{"compound": "KSrBiTeO6", "space_group": "P-1", "method": "r2SCAN meta-GGA", "ε_elec from r2SCAN": 4.66}
{"compound": "monoclinic As2SO8", "space_group": "Cc", "method": "r²SCAN+rVV10", "D_calc [g cm⁻³]": 4.40, "decomposition energy ΔEd (compound minus competing phases) [meV per atom]": 55, "cohesive energy Ec [eV/atom]": 4.08}
{"compound": "hexagonal Zr3AlC3", "space_group": "P63/mmc", "method": "DFT (PBEsol)", "D_calc [g cm⁻³]": 5.78, "decomposition energy ΔEd (compound minus competing phases) [meV per atom]": 127, "D(EF) [per eV per atom]": 0.28}
{"compound": "triclinic LuS2", "space_group": "P-1", "method": "r2SCAN meta-GGA", "cell volume per atom [Å³/atom]": 22.2}
{"compound": "ZnAlON", "space_group": "Pna21", "method": "HSE06 hybrid DFT", "κph at 300 K along the most thermally conductive direction, from the BTE at the HSE06 level [W m-1 K-1]": 19.76}
{"compound": "TlScS2", "space_group": "R-3m", "method": "r²SCAN+rVV10", "cell volume per atom [Å³/atom]": 22.9}
{"compound": "orthorhombic ZnMnO2 (010)", "space_group": "Pmn21", "method": "r2SCAN meta-GGA", "specific surface energy [J/m²]": 1.50}
{"compound": "Cs4Sn2Br3Cl9", "space_group": "Amm2", "method": "Boltzmann equation in r²SCAN", "ratio of coherence conductivity κc to total lattice thermal conductivity κL at 300 K (BTE with the r2SCAN functional) [%]": 28.02, "anisotropy factor κ_lat(max)/κ_lat(min) at T = 300 K from the BTE with the r2SCAN meta-GGA": 1.11, "mean phonon Γ/ω at 300 K (r2SCAN BTE) [%]": 7.10, "r²SCAN-calculated mean κph at 300 K [W m-1 K-1]": 0.37}
{"compound": "rhombohedral Lu2SbTe", "space_group": "R-3m", "method": "r²SCAN+rVV10", "formation energy from the elements [eV/atom]": -1.30}
{"compound": "trigonal Y2InTe4", "space_group": "P-3m1", "system": "spin polarization neglected", "method": "vdW-DF3-opt2", "cell volume per atom [Å³/atom]": 33.3}
{"compound": "trigonal HfTaC (0001)", "space_group": "P3m1", "method": "r2SCAN meta-GGA", "specific surface energy [J/m²]": 2.32}
{"compound": "monoclinic AlCrO2(OH)2", "space_group": "Pm", "method": "r²SCAN+U, with HSE06's ε∞", "maximum electromechanical coupling coefficient k_t² [%]": 5.7, "maximum longitudinal piezoelectric voltage coefficient [mV m/N]": 41.7, "largest ratio of the squared effective piezoelectric coefficient e31,f to the absolute permittivity [GPa]": 5.9, "maximum thickness-shear electromechanical coupling coefficient k² [%]": 2.9}
{"compound": "Hg3Te2I2", "space_group": "Cmm2", "system": "(111) surface", "method": "r²SCAN+rVV10", "remark": "may be polar", "specific surface energy [J/m²]": 0.31}
{"compound": "orthorhombic Mn5GeO12", "space_group": "Cmmm", "method": "HSE06 hybrid DFT", "net magnetization [μB per atom]": 0.17}
{"compound": "trigonal Ir3Ge2", "space_group": "P-3m1", "method": "r2SCAN meta-GGA", "net magnetization [μB per atom]": 0.00}
{"compound": "hexagonal HoRu3B2", "space_group": "P6/mmm", "method": "r2SCAN meta-GGA", "cell volume per atom [Å³/atom]": 13.0, "measured": "volume 13.01 Å³/atom (diffraction)"}